MgMnB4 (space group #55), double counting: fixed, bands: r2scan, kelvin: 600 by r2SCAN+DMFT at 600 K with a fixed double counting, paramagnetic, with an assumed rate for phonons => resistivity at 600 K by DMFT 395 μΩ cm
TaMn2 (space group #227) by r²SCAN => density 11.68 g/cm³, energy above competing phases 42 meV/atom, cohesive energy 4.86 eV/atom, states at Fermi level 0.87 per eV per atom
Zn3Si2P4Te (space group #5) by r2SCANh => net magnetic moment 0.00 μB per atom
Ca2Ti3O8(20-25) surface (space group #166) by r²SCAN => ionization potential 5.26 eV
Bi2Te3 (space group P-3m1) by HSE => computed band gap 1.03 eV [experiment: Bi2Te3 (tellurobismuthite, R-3m): band gap 0.15 eV]
TaV5C3 (space group #12) by r²SCAN => density 7.52 g/cm³, energy above competing phases 109 meV/atom, cohesive energy 6.50 eV/atom, states at Fermi level 0.65 per eV per atom
Ca7Si2Bi2 (space group #166), temperature: 300 by Boltzmann equation in r2SCAN => mean lattice thermal conductivity at 300 K by the Boltzmann equation in r2SCAN 1.69 W/(m K), lattice thermal conductivity in its worst direction at 300 K by the Boltzmann equation in r2SCAN 1.28 W/(m K), ratio of the best direction's lattice thermal conductivity to the worst's at 300 K by the Boltzmann equation in r2SCAN 1.48, mean width of the phonons, as a share of their frequency, at 300 K by the Boltzmann equation in r2SCAN 2.60 %, share of the lattice thermal conductivity that is tunnelling between modes at 300 K by the Boltzmann equation in r2SCAN 12.10 %
Ag2CdSnSe4 (space group I-4), temperature: 300 by r²SCAN => lattice thermal conductivity along c at 300 K by the Boltzmann equation in r2SCAN 0.59 W/(m K)
NaCuSi (space group #62) by r²SCAN => bulk modulus 68 GPa
erbium orthoborate (space group #2) by PBE0 => volume 9.9 Å³ per atom [experiment: ErBO3 (C2/c): volume 10.79 Å³/atom (293 K, diffraction)]
NiAlSi (space group #216) by r²SCAN => contrast of the reflectance between polarisations at 633 nm 0 points, mean ε2 of the transitions between bands from 800 to 2500 nm 6.8, mean absorption of a small sphere in water from 700 to 1350 nm 4.8 μm² per μm³, mean absorption of a small sphere in water from 400 to 700 nm 20.0 μm² per μm³
NaLa2BiSeS (space group #164), wavelength: 248 by HSE06 with independent particles, at long wavelengths => long-wave refractive index by independent particles on HSE06's bands 2.98, long-wave birefringence by independent particles on HSE06's bands 0.276
ThOs4Sb12 (space group #204) by r²SCAN => volume 24.0 Å³ per atom
HfTiN2 (space group #141) by GGA-PBEsol => bulk modulus 284 GPa
SnGeSeS (space group #11) by HSE => computed band gap 1.28 eV
Li3Rh2Ge (space group P-3m1), spin-orbit: if heavy by r²SCAN => resistivity at 300 K of a square wire 8 nm wide in r2SCAN, with any correction for spin-orbit coupling 35.0 μΩ cm
RbBiS2 (space group #15), temperature: 300 by Boltzmann equation in PET-MAD, on a structure that the potential relaxed and DFT didn't => mean lattice thermal conductivity at 300 K by the Boltzmann equation in a learned potential 0.84 W/(m K), lattice thermal conductivity in its best direction at 300 K by the Boltzmann equation in a learned potential 1.32 W/(m K), lattice thermal conductivity in its worst direction at 300 K by the Boltzmann equation in a learned potential 0.55 W/(m K), ratio of the best direction's lattice thermal conductivity to the worst's at 300 K by the Boltzmann equation in a learned potential 2.40, mean lattice thermal conductivity with one isotope of each element at 300 K by the Boltzmann equation in a learned potential 0.84 W/(m K), mean width of the phonons, as a share of their frequency, at 300 K by the Boltzmann equation in a learned potential 5.12 %
Li2Pt3 (space group #166) by r²SCAN => volume 14.0 Å³ per atom
TiNb2Te6 (space group #148) by vdW-DF-cx => computed band gap 0.00 eV
Mg2Zr2(TeO6)(BO3)2 (space group #5), temperature: 300 by Boltzmann equation in the hybrid HSE06 => mean lattice thermal conductivity at 300 K by the Boltzmann equation in HSE06 6.90 W/(m K), lattice thermal conductivity in HSE06 at 300 K in the worst direction 6.40 W/(m K), ratio of the best direction's lattice thermal conductivity to the worst's at 300 K by the Boltzmann equation in HSE06 1.15, mean width of the phonons, as a share of their frequency, at 300 K by the Boltzmann equation in HSE06 1.27 %, share of the lattice thermal conductivity that is tunnelling between modes at 300 K by the Boltzmann equation in HSE06 4.77 %
CaAlAsO4 (space group #37) by r²SCAN => electronic permittivity 3.15, lowest optical vibration at Γ 69 cm⁻¹, highest vibration at Γ, with the longitudinal shift 892 cm⁻¹
Ra(N3)F (space group #129) by HSE (remark: without LO-TO splitting) => highest zone-center phonon frequency 2239 cm⁻¹
CaCuNiO4 (space group Pnma), (110) surface by r²SCAN => surface energy 1.35 J/m²
NbNi4P16 (space group #15) by r2SCAN+rVV10 => bulk modulus 136 GPa
KAl2GeAs (space group #156) by HSE => computed band gap 0.72 eV
Cs4Te3SeS2 (space group #1) by r2SCAN+rVV10 => density 4.53 g/cm³
vanadium(V) oxide (space group #129) by r²SCAN => formation energy -2.44 eV per atom [experiment: V2O5 (Pmmn): formation enthalpy -1551.3 kJ/mol (298 K)]
Hf3Si2N3 (space group #139) by GGA-PBEsol => density 10.46 g/cm³, energy above competing phases 209 meV/atom, states at Fermi level 0.15 per eV per atom
RhSbO4 (space group #65) by r²SCAN => bulk modulus 225 GPa
Ca2Lu3N4 (space group #164) by r²SCAN => volume 16.4 Å³ per atom
YMnCo4(112) surface (space group #119) by r²SCAN => work function 3.58 eV
Mn2PdRhTe2 (space group #115) by r²SCAN => density 7.91 g/cm³, energy above competing phases 60 meV/atom, cohesive energy 3.89 eV/atom, states at Fermi level 0.23 per eV per atom